Computed values

According to BEEF-vdW, a neutral C interstitial in MnPt14Pd (P4/mmm) (32-atom cell) has a mean density of states in a window of roughly ±0.4 eV centred on EF of 1.223 states/eV per atom, a spin polarisation near the Fermi level of 5.01 %, a total spin magnetic moment of the cell of 8.843 μB and a maximum local spin moment of 3.725 μB. In experiments on LaLuO3 (Pnma), the optical gap is 5.6 eV (at an unstated temperature, on a single crystal). According to PBEsol, a neutral O vacancy defect (4-fold site) in lanthanum lutetium oxide (P6_3/mmc) (30 atoms/cell) has a calculated maximum gap around the Fermi energy of 2.671 eV and a calculated HOMO-LUMO gap of 0.026 eV. At the PBEsol level, KNaO (potassium sodium oxide) (Cmmm) shows a mean atomic volume of 20.5 Å³ per atom. At the r²SCAN level, ScLuH2O2Se2 (Pm) (remark: doubtful) shows a hole effective mass (harmonic mean over directions) of 0.713 m₀. According to HSE06, a Ga dopant on a Sn site (next to 12 Nb) in Ta2Nb10Sn3As (tantalum niobium tin arsenide) (Pmmm) (1 out of 6) has a substitution energy of 0.21 eV. According to HSE06, ZnAg2AsSe2S2 (C2) has a calculated energy band gap of 0.00 eV. At the r²SCAN level, a Sc3Te2Se2(1 1 0) slab (C2/m) (3.7 Å slab) shows a mean density of states in a window of roughly ±0.2 eV centred on EF of 0.811 states/eV per atom. According to r²SCAN, a W dopant on a Mo site in A15 Mo3Ge (Pm-3n) (1 out of 24) has an a-axis length of 4.936 Å, a mean dopant-site bond length (CN = 14) of 2.867 Å and a relative change in volume per atom of 0.078 %. At the MS0 level, a neutral Ti-on-Nb antisite defect in Zr2Ti3NbN6 (zirconium titanium niobium nitride) (P3m1) (48-atom supercell, referenced to the pure elements) (remark: doubtful: it includes the strain energy of another functional's geometry) shows an E_f of -1.68 eV. According to rev-vdW-DF2, a neutral Te vacancy (site 4 of 5) in InSb3SeTe5 (R3m) (40-atom cell) has a mean density of states in a window of roughly ±0.4 eV centred on EF of 0.225 states/eV per atom. At the rev-vdW-DF2 level, Zn3Cd4SeS6 (C2) (widely separated impurity pair) shows a calculated maximum gap around the Fermi energy of 1.049 eV and a calculated HOMO-LUMO gap of 1.049 eV. At the r²SCAN level, an Au dopant on a Pt site (site 2 of 3) in Sr-Pt compound SrPt3 (C2/m) (1 out of 27) shows a mean density of states in a window of roughly ±0.4 eV centred on EF of 0.536 states/eV per atom. At the HSE06 level, an AuCsSe2S(0 0 1) slab (C2/c) (3.5 Å slab) shows an ionization potential (IP) of 5.31 eV. At the r²SCAN level, a Pb dopant on a Mg site in Mg-Au-Zn compound Mg2AuZn3 (R-3m) (25% Pb substitution) shows a mean density of states in a window of roughly ±0.4 eV centred on EF of 0.279 states/eV per atom. At the r²SCAN level, ScGaIn2N4 (scandium gallium indium nitride) (Pm) shows a highest zone-center phonon frequency of the computed cell of 637.6 cm⁻¹. According to r²SCAN+D3(BJ)-ATM, NaBi2NbO6 (sodium bismuth niobium oxide) (P2_1/c) has an E_form of -2.01 eV/atom.